According to rev-vdW-DF2, MoV₃Se₆Te₂ (Pm) has a density of 6.332 g/cm³, a mean distance to the nearest neighbour of 2.527 Å, a lattice constant a of 5.855 Å, a lattice constant b of 3.376 Å, a lattice constant c of 12.97 Å and a β of the conventional cell of 90.35 °.
According to GGA-PBE, ordered Mg₀.₅Zn₀.₅O (R-3m) (-0.8% equibiaxial strain in (0001)) has a volume of 9.8 Å³ per atom.
At the r2SCAN+D3(BJ) level, Y2Si2O7 (P21/m) shows a volume of 12.7 Å³ per atom. In experiments on Y2Si2O7 (P21/m), the volume is 12.79 Å³/atom (diffraction).
At the GGA-PBEsol level, Si2COS (Cc) (-0.8% uniaxial strain along [010]) shows a hole mass (harmonic mean over directions) of 1.405 m_e, an energy relative to the unstrained cell of 0.304 meV/atom and a uniaxial stress, positive in tension of -0.649 GPa.
According to r²SCAN, AlLuSc₂O₆ (R3) (remark: doubtful) has a hole mass (harmonic mean over directions) of 2.972 m_e.
At the GGA-PBEsol level, ordered Zr₀.₂₅Hf₀.₇₅O₂ (Cm) shows a volume of 14.2 Å³ per atom.
At the GGA-PBE level, ordered Sc₀.₆Ga₀.₄N (I4/mmm) (+2.4% equibiaxial strain in (001)) shows an energy relative to the unstrained cell of 12.05 meV/atom and a mean in-plane stress, positive in tension of 6.926 GPa.
At the MACE-MPA-0 (machine-learned potential) level, NbTaN (Cm) (-0.8% equibiaxial strain in (001)) shows an energy relative to the unstrained cell of 1.993 meV/atom and a mean in-plane stress, positive in tension of -2.922 GPa.
According to GGA-PBE, CoPt₅Mn₆ (Pmmm) has a density of 12.96 g/cm³, a mean distance to the nearest neighbour of 2.645 Å, a lattice constant a of 2.931 Å, a lattice constant b of 5.863 Å, a lattice constant c of 10.17 Å and a mean distance from the Co site to its 12 nearest neighbours of 2.689 Å.
According to PET-OMat-S (machine-learned potential), AlGa₆P₃As₄ (R3m) (-3% uniaxial deformation along [11-20]) has a volume of 22.1 Å³ per atom.
At the GGA-PBEsol level, WNbTaC₃ (P3m1) (-0.75% uniaxial deformation along [0001]) shows a volume of 10.7 Å³ per atom.
According to MACE-MPA-0 (machine-learned potential), ZrSrO₃ (Pnma) has a shear modulus (Hill average) of 81.55 GPa, a Young's modulus (Hill average) of 206.7 GPa, a Poisson's ratio (Hill average) of 0.268, a longitudinal speed of sound in a polycrystal of 6.999 km/s, a transverse speed of sound in a polycrystal of 3.943 km/s and an elastic Debye temperature of 537.3 K. In the lab, it shows a Young's modulus of 170 GPa (perovskite) and a Poisson's ratio of 0.25.
According to SevenNet-0+D3(BJ) (machine-learned potential), PtHfS₄ (P2/m) (remark: without LO-TO splitting) has a highest zone-center phonon frequency of 340 cm⁻¹.
According to GGA-PBEsol, PbHg3Se2Te2 (Cm) has a density of 7.656 g/cm³, a mean distance to the nearest neighbour of 2.711 Å, a lattice constant a of 16.71 Å, a lattice constant b of 4.489 Å, a lattice constant c of 7.592 Å and a β of the conventional cell of 111.5 °.
According to LDA, SiO₂ (Ima2) has a calculated band gap of 5.60 eV. Experiment gives SiO2 (amorphous, fused silica) a band gap of 9.0 eV (298 K).
At the LDA level, TaSn₂Se₃Te₃ (P3m1) shows a density of states within about 0.2 eV of the Fermi level of 0.574 states/eV per atom.
At the vdW-DF2 level, TaScLi₂ (Pmm2) (+1.5% uniaxial deformation along [100]) shows a calculated band gap of 0.00 eV.
According to PET-MAD-S 1.6 (machine-learned potential), a sheet of SnSSe has a formation energy of -0.44 eV per atom.
According to GGA-PBEsol, CsH2PO4 (P21/m) (-4.5% uniaxial strain along [001]) has an energy relative to the unstrained cell of 3.046 meV/atom and a uniaxial stress, positive in tension of -1.658 GPa.
According to SevenNet-l3i5 (machine-learned potential), Sn₄Pd (Ccce) (-1.5% uniaxial deformation along [001]) has an energy relative to the unstrained cell of 0.603 meV/atom and a uniaxial stress, positive in tension of -0.521 GPa.
At the GGA-PBEsol level, PtCoGeSi (Pmn2₁) shows a density of states within about 0.2 eV of the Fermi level of 0.217 states/eV per atom.
According to LAK, TiMoPt4 (F-43m) has a density of states within about 0.2 eV of the Fermi level of 0.540 states/eV per atom, a spin polarisation near the Fermi level of -13.15 % and a largest spin moment on one atom of 1.767 μB.
At the GGA-PBEsol level, Ge₂SiC (R3m) (at p = 12 GPa) shows a volume of 13.8 Å³ per atom.
According to HSE03, SnFeCu₂Se₄ (I-42m) (+0.5% equibiaxial strain in (001)) has a largest spin moment on one atom of 3.343 μB.